Calculated properties

Crystal; Space group; System; Method; Remark; Result; measured
InAlS2; I4/mcm; neutral Al interstitial, 32-atom cell; DFT-r2SCAN; -; electronic DOS in a window of about ±0.4 eV centered on the Fermi energy 0.103 states/eV per atom; -
MgSc5Ni4(1 1 0) surface; #123; 8.9 Å film; DFT (LDA); -; work function 3.58 eV; -
Zn2InSb2(11-20) surface; #164; 6.5 Å film; SevenNet-0 (machine-learned potential); -; surface energy 0.30 J/m^2; -
Ca4Mg; I4/m; (110) surface, 13.6 Å film; rev-vdW-DF2; -; electronic DOS in a window of about ±0.2 eV centered on the Fermi energy 1.440 states/eV per atom; -
Pt2PdCu3(1 1 0) surface; #123; 5.8 Å film; DFT (LDA); -; electronic DOS in a window of about ±0.2 eV centered on the Fermi energy 0.980 states/eV per atom; -
beta-MgMoO4; C2/m; -; DFT-r2SCAN; -; "photon energy at which the absorption coefficient reaches 10 μm⁻¹ 4.394 eV; R(589 nm) 12.48 %; real part of the complex refractive index at 589 nm 2.093; optical constant k at λ = 589 nm 0.000; real part of the complex refractive index at 193 nm 2.021; optical constant k at λ = 193 nm 0.683"; refractive index 1.84 (powder, at 589 nm, greatest principal value, grain immersion in white light)
Ba4P2S; #141; -; DFT-HSE06; -; "calculated largest energy gap near the Fermi level 1.760 eV; calculated gap between the highest occupied and lowest unoccupied levels 1.760 eV"; -
Mg2MnIBr5; Cm; -; r2SCAN+rVV10; -; "density ρ 4.144 g/cm^3; average nearest-neighbor distance 2.684 Å; a-axis length 6.718 Å; lattice constant b 11.67 Å; c-axis length 6.442 Å; interaxial angle β in the conventional cell 90.09 °"; -
L12 Pt3In; #221; arsenic on the indium site (As_In), 12.5% As; MS-B86bl; -; electronic DOS in a window of about ±0.4 eV centered on the Fermi energy 0.603 states/eV per atom; -
CaRhZn(0 1 0) surface; #62; 13.1 Å film; DFT (LDA); -; electronic DOS in a window of about ±0.2 eV centered on the Fermi energy 0.435 states/eV per atom; -
Zr7C2N5; P-1; O substituting for N (site 1 of 3), 1 in 10; r2SCAN+D3(BJ); -; electronic DOS in a window of about ±0.4 eV centered on the Fermi energy 0.289 states/eV per atom; -
MgZn6Te7; #160; neutral zinc-site vacancy (V_Zn) (site 6 of 6), 42-atom cell; DFT-r2SCAN; -; "average outward breathing displacement of the defect's nearest neighbours -0.126 Å; largest host-atom relaxation distance 0.134 Å"; -
InAl7As8; #25; zinc on the indium site (Zn_In), 1 in 4; DFT-HSE06; doubtful: it includes the strain energy of another functional's geometry; substitution energy 0.88 eV; -
indium monophosphide; -; -; evGW0@r2SCAN; -; calculated direct gap Eg,dir 1.409 eV; band gap 1.29 eV (298 K)
Cu2HgGeS2Te2; Fmm2; -; DFT-PBEsol; doubtful: the average over energy may be far from the value at the Fermi level itself, and can even change the other way; electronic DOS in a window of about ±0.4 eV centered on the Fermi energy 0.181 states/eV per atom; -
Y8Co3IrPd2; #6; -; DFT-PBEsol; -; formation energy from the elements -0.41 eV/atom; -
HfTi2V2N5(1 1 0) surface; #139; 8.5 Å film; DFT (LDA); -; electronic DOS in a window of about ±0.2 eV centered on the Fermi energy 0.576 states/eV per atom; -
vanadium(III) oxyfluoride(0 0 1) surface; #62; 10.3 Å film; DFT-PBEsol; -; work function 4.93 eV; -
RbFeO6I; P312; (11-20) surface, 10.1 Å film; DFT-r2SCAN; -; highest spin moment of any atom 3.194 μB; -
PdCu2Sn4; #166; -; DFT (LDA); -; mean atomic volume 19.7 Å³ per atom; -
Pt8Ag4Se15S; #6; -; GFN1-xTB (tight binding); -; electronic DOS in a window of about ±0.4 eV centered on the Fermi energy 0.491 states/eV per atom; -
Fe2SnBiO6; #146; cobalt on the iron site (Co_Fe) (3-fold site), 1 in 8; DFT-PBEsol; not the ground state; substitution energy 0.64 eV; -
Y2AuSi2; #127; -; BLYP; -; calculated band-gap energy 0.00 eV; -
U2N2Te; #139; oxygen on the nitrogen site (O_N), 1 in 10; SOGGA; doubtful: it includes the strain energy of another functional's geometry; substitution energy -2.06 eV; -
AlGa3TeSeS2; Cm; -; HSE06+D3(BJ); -; "photon energy at which the absorption coefficient reaches 10 μm⁻¹ 3.316 eV; R(589 nm) 23.44 %; real part of the complex refractive index at 589 nm 2.876; optical constant k at λ = 589 nm 0.052; real part of the complex refractive index at 193 nm 2.378; optical constant k at λ = 193 nm 2.361"; -
KTcCl3; #9; neutral interstitial chlorine (Cl_i), 40-atom cell; DFT-HSE06; -; "calculated gap between the highest occupied and lowest unoccupied levels 1.256 eV; total magnetization of the cell 1 μB; highest spin moment of any atom 0.906 μB"; -
Mo2InGaO8; C2; -; MACE-MPA-0 (machine-learned potential); doubtful: the cell and its end members may not have kept one structure; mixing energy relative to MoInO4 and MoGaO4 in the C2/c structure 5.503 meV/atom; -
AgNCO; #11; mercury on the silver site (Hg_Ag), 1 in 8; vdW-DF-cx; -; "total magnetization of the cell 1 μB; highest spin moment of any atom 0.399 μB"; -
barium zinc diphosphate; #2; antimony on the zinc site (Sb_Zn), 1 in 4; DFT-PBEsol; -; substitution energy 3.06 eV; -
Ba2In5AlGa2; #115; -; DFT-PBEsol; -; "electronic DOS in a window of about ±0.4 eV centered on the Fermi energy 0.306 states/eV per atom; mixing energy relative to Ba2In5Al3 and Ba2In5Ga3 in the P-4m2 structure -0.578 meV/atom"; -
Sc3Ir2Sn; P4/mmm; (110) surface, 8.8 Å film; DFT-HSE06; doubtful: it includes the strain energy of another functional's geometry; surface energy 1.54 J/m^2; -
LaTa2Ru3; P4/mmm; -; DFT-PBEsol; -; "C33 315.5 GPa; C44 46.58 GPa; Hill-averaged Poisson ratio 0.315; aggregate compressional wave velocity VP 4.652 km s⁻¹; transverse acoustic velocity vT in polycrystalline form 2.416 km s⁻¹; ΘD (elastic) 310.2 K"; -